Mg2Au2Sn in P-3m1, trigonal was studied in r²SCAN, where its hyperbolic bandwidth equals 0.00 eV, its chroma C* equals 4, its color coordinate L* equals 85, its CIELAB red–green component equals -4, its b* component in CIE L*a*b* color space equals -1 and its lowest plasma energy ħω_p over all polarisations equals 4.13 eV.

Within GGA-PBEsol, Ca2Mg17 in R-3m (wavelength: 350, thickness: 10) is found to have a b* component in CIE L*a*b* color space of 0.00, a chroma C* of 0.00, an α_sol (flat surface) of 15 %, a light transmittance τv of a layer of thickness 10 nm under daylight illumination of 29 %, a hyperbolic bandwidth of 0.00 eV and a ΔR between polarizations at 350 nm of 2 points.

Within r²SCAN+rVV10, C10H8 in P21/c is found to have a DOS effective mass of electrons mde of 6.40 mₑ, a lightest principal electron mass of 2.22 mₑ, an effective electron mass mn* in the direction of largest mass of 26.69 mₑ, an interband spacing to the next-higher band at the electron band edge of 0.44 eV, a hole DOS mass of 6.01 mₑ and a mh* along the lightest direction of 2.32 mₑ.

Within PBEsol, at 300 K with vibrations, Dy2Cu2As in P6_3/mmc, hexagonal is found to have a PBEsol volume at 300 K including vibrational effects of 20.26 Å³/atom.

AlSi3As in Cc, monoclinic was studied in HSE06, where its net magnetic moment μ equals 0.00 μ_B/atom.

Nb3Se5Br7 in P21/m was studied in r²SCAN+rVV10, where its D_calc equals 5.03 g/cm3, its signed distance to the hull of all other phases (positive above) equals 10 meV/atom and its cohesive energy Ec equals 3.87 eV/atom.

Within r²SCAN, Li3Al2Nb3O12 in R-3, rhombohedral is found to have a V/N of 9.9 Å³/atom.

Within r²SCAN, Ac3CuGeO7 in P6_3, hexagonal is found to have an εs of 18.3.

Within r²SCAN, from the Fermi surface, PaOs2 in Fd-3m, cubic is found to have a mean plasma energy ħω_p of 3.80 eV.

Within r²SCAN, for the best-conducting or the mean polarisation, PdTl in Pm-3m, cubic is found to have an energy ħω_pl of the lowest plasma resonance (highest-conductivity or mean polarisation) of 10.49 eV.

Within HSE06, NaCuO in I4/mmm, tetragonal is found to have a calculated Eg (direct) of 2.81 eV.

Within r²SCAN+D4, As2O3Te2Cl8 in I-4, tetragonal is found to have a D_calc of 3.01 g/cm3.

H3AsO3 in R3c, rhombohedral was studied in r²SCAN+rVV10, where its net magnetic moment μ equals 0.00 μ_B/atom.

Within HSE06, Rb2LuInF6 in I4/m, tetragonal is found to have a calculated band-gap energy of 4.83 eV.

NaLiCO3 in P63/m was studied in HSE06+D3, where its formation energy from the elements equals -1.94 eV/atom.

α-Li3N was studied in r²SCAN, where its V/N equals 10.9 Å³/atom. Experimentally, Li3N (P6/mmm) has a volume of 11.36 Å³/atom (diffraction).

Within r²SCAN, orthorhombic SiS2 is found to have a D_calc of 1.92 g/cm3, a signed distance to the hull of all other phases (positive above) of -440 meV/atom and a cohesive energy Ec of 4.28 eV/atom. In the lab, it shows a density of 2020 kg/m³ (298 K) and a cohesive energy of 4.21 eV per atom (heats of formation).

B2 YbZn was studied in PBEsol, Reuss's bound at 300 K, where its PBEsol Reuss bulk modulus KR at 300 K equals 47 GPa.

Na2ZnGeS4 in Pc, monoclinic was studied in r²SCAN (remark: without LO-TO splitting), where its highest optical phonon frequency at Γ equals 414 cm⁻¹.

NbNiSn in P6_3mc, hexagonal was studied in r²SCAN, where its V/N equals 16.9 Å³/atom.

Within r²SCAN+rVV10, LaICl2 in P2_1/m, monoclinic is found to have a minimum optical vibrational frequency of 71 cm⁻¹ and a highest vibrational frequency of 256 cm⁻¹.

Within r²SCAN, SmBiO2S in P3m1, trigonal is found to have a hole effective mass in the heaviest direction of 1.76 mₑ, a hole DOS mass of 1.12 mₑ, a splitting between the top two valence bands at the VBM of 0.50 eV and a closest approach in energy of the top valence band to the next lower band around the VBM of 0.39 eV.

Within anisotropic Eliashberg theory in PBEsol, LaAuSi in I4_1md, tetragonal is found to have an anisotropic Eliashberg Tc of 3.9 K.

Within r²SCAN+rVV10, Na2ScH4 in R-3m, rhombohedral is found to have a lowest plasma energy ħω_p over all polarisations of 0.89 eV, an α_sol (flat surface) of 66 %, a LSPR quality factor −ε′/ε″ (λ = 633 nm) of 0.00 and a reflectivity R(λ = 633 nm) of 28 %.